Formula & Space group & Theory & Computed energy gap [eV] & observed \\
\hline
BrF₅ & I4 & r²SCAN+rVV10 & 4.14 & - \\
PuNa₂F₆ & P321 & r²SCAN & 1.51 & - \\
RbCsO & R3̄m & r²SCAN+rVV10 & 1.55 & - \\
GaLiCs₂F₆ & P3̄m1 & GGA-PBE & 6.15 & - \\
Cs2HfCl6 & Fm-3m & HSEsol & 5.53 & optical gap = 5.6 eV (powder, photoluminescence excitation maximum of the intrinsic 375 nm emission) \\
chalcopyrite MgSiP2 & I-42d & HSE & 1.96 & band gap = 2.03 eV (chalcopyrite, 298 K, pseudodirect, E perpendicular to c, photoconductivity) \\
CdMg₃S₄ & P4̄3m & r²SCAN & 3.28 & - \\
LiLaSiS4 & Ama2 & HSEsol & 3.50 & band gap = 3.71 eV \\
InNi₂Ta₂ & P4/mbm & r²SCAN & 0.00 & - \\
Au₂HgO₄ & I4₁/a & r²SCAN & 1.04 & - \\
Zr₂Fr₅Br₂F₁₁ & I4/mmm & HSE & 5.17 & - \\
MnNiBeO₄ & P4₁22 & r²SCAN+U & 1.55 & - \\
CuInGeSe4 & I-4 & HSE & 1.62 & CuInGeSe4 (tetragonal): band gap = 1.23 eV \\
Ca4MnO5 & P2/m & r²SCAN+U & 2.78 & - \\
Tl2PtBrCl3 & Amm2 & HSE & 2.24 & - \\
MgZn2P2 & P42/nmc & HSE & 1.76 & - \\
AlHF₄ & C2/m & r²SCAN & 8.70 & - \\
AlMn₄Mo₂Ti & R3̄m & r²SCAN & 0.00 & - \\
VFeNiO₄ & Imma & HSE & 2.21 & - \\
CsMgFeSeS2 & Cmcm & r²SCAN+rVV10 & 1.42 & - \\
Fe₄ZrP₂H & Pmn2₁ & r²SCAN & 0.00 & - \\
KCaLaF6 & P-6 & HSE & 9.40 & - \\
Pb₂SiO₆Te & Pmc2₁ & HSE & 4.12 & - \\
ilmenite SnTiO₃ & - & HSE & 1.89 & band gap = 1.82 eV (powder, diffuse reflectance) \\